First-principles data

mBEEF run on TaAl (space group I4₁/amd) finished: electronic density of states near the Fermi level (within about 0.2 eV) = 0.560 states/eV per atom, Fermi velocity averaged over the Fermi surface = 5.033 10⁵ m/s
DFT-PBEsol run on In₂Al₂NSb₃ (space group R3m) finished: electronic density of states near the Fermi level (within about 0.2 eV) = 0.212 states/eV per atom
SOGGA11 run on YSc₂Al₂N₅ (space group I4/mmm) finished: volume per atom = 11.1 A^3/atom
DFT-PBEsol run on LaRu₂As₂ (space group I4/mmm) finished: mass per unit volume = 8.902 g/cm^3, mean nearest-neighbour (NN) spacing = 2.590 Å, cell parameter a = 4.170 Å, lattice parameter c = 10.53 Å, average La-site bond length (16 nearest neighbors) = 3.312 Å; vs lab value: a = 4.183, c = 10.59 Å (polycrystal)
DFT (LDA) run on zinc aluminum telluride (space group P4̄2m) finished: formation energy per atom = -0.41 eV atom⁻¹
WC run on KNaLiVTe4 (space group I-4) finished: formation energy per atom = -0.59 eV atom⁻¹
DFT-HSE06 run on Ca2YS3 (space group P-3m1) finished: volume per atom = 22.1 A^3/atom
rev-vdW-DF2 run on CdI2-type hafnium disulfide, +3.6% [11̄00]/[112̄0] shear strain finished: strain energy per atom = 5.247 meV atom⁻¹, shearing stress = 2.091 GPa
PET-OMat-S (machine-learned potential) run on InAl₂NAs₂ (space group P3m1), -1% biaxial strain parallel to (0001) finished: volume per atom = 20.4 A^3/atom
SevenNet-0 (machine-learned potential) run on Ni₂Bi (space group Fd3̄m) finished: longitudinal sound speed in the polycrystalline material = 3.132 km/s, transverse wave speed c_T in a polycrystalline solid = 0.683 km/s, Debye temperature from elastic wave velocities = 92.66 K
DFT-HSE06 run on zinc telluride (space group P6₃mc) finished: lowest optical-branch frequency at the BZ center (negative for an imaginary mode) = 26.70 cm-1
HSEsol run on PdCu₄Sn (space group F4̄3m) (remark: without LO-TO splitting) finished: highest-frequency Γ mode without LO–TO splitting = 335 cm-1